- Ge7 Si1 (P3m1, no. 156): HSE06@PBE calculated energy gap 0.64 eV
- Ge1 Pb3 Sn1 (Cm, no. 8): r2SCAN meta-GGA average nearest-neighbor distance at the 4-coordinate Pb site 2.896 Å
- rutile vanadium dioxide, under biaxial strain of +2.4% in the (001) plane, other dimensions fixed: DFT (PBE) magnetic moment 0.33 μB per atom
- S6 Sn2 Ti1 (P-3m1, no. 164): PBE+D3(BJ) electron effective mass m* 0.95 m0
- Al3 Ga1 In2 N6 (P31m, no. 157), +1.2% axial strain in the [0001] direction: MACE-MPA-0+D3(BJ) (machine-learned potential) energy difference ΔE with respect to the unstrained lattice 1.755 meV/atom, uniaxial stress σ (positive in tension) 3.842 GPa
- dicobalt boride (Co2B) (I4/mcm, no. 140): DFT-LDA mass per unit volume 8.765 g cm⁻³, mean distance to the closest neighbouring atom 2.078 Å, unit-cell parameter a 4.870 Å, average nearest-neighbor distance at the 15-coordinate Co site 2.406 Å; vs experiment: density = 8100 kg/m³, a = 5.006, c = 4.212 Å (tetragonal)
- SnGeO4 (P21/c), -1% biaxial strain in the (001) plane: DFT (PBEsol) average volume per atom 10.6 A^3/atom
- Na2PbO2 (C2/c): SCAN average volume per atom 19.0 A^3/atom
- B1 V3 Zn3 (Fd-3m, no. 227): DFT (PBE) unit-cell parameter a 11.33 Å
- Ba2 La1 O6 Sb1 (R-3, no. 148), (0001)-plane biaxial strain: +1%: r2SCAN meta-GGA average volume per atom 16.3 A^3/atom
- Bi1 Sb1 Se3 (R3m, no. 160), R3m configuration, 50% heteroatomic pairs: r²SCAN+D4 (remark: doubtful: it includes the strain energy of another functional's geometry) formation enthalpy -0.35 eV per atom
- AlSb (F-43m), -1.2% biaxial strain in the (111) plane: PBE+D3(BJ) calculated minimum direct energy gap 1.672 eV; vs experiment: unstrained AlSb (zincblende, F-43m): smallest direct gap = 2.22 eV (298 K, electroreflectance)
- Al4Se3S (P3m1): optB88-vdW average volume per atom 25.2 A^3/atom
- Ca2 F12 Ta1 Y1 (C222, no. 21), cell parameters taken from Sr2YTaF12: DFT (PBEsol) calculated minimum direct energy gap 4.667 eV
- Na4BaS2Br2 (P4/mmm): PET-MAD-S 1.6 (machine-learned potential) formation enthalpy -1.68 eV per atom
- silicon carbide (SiC) (Pmm2, no. 25), (010)-plane biaxial strain: +1.2%: r2SCAN meta-GGA average volume per atom 10.8 A^3/atom; vs experiment: unstrained SiC (R3m): volume = 10.36 Å³/atom (diffraction)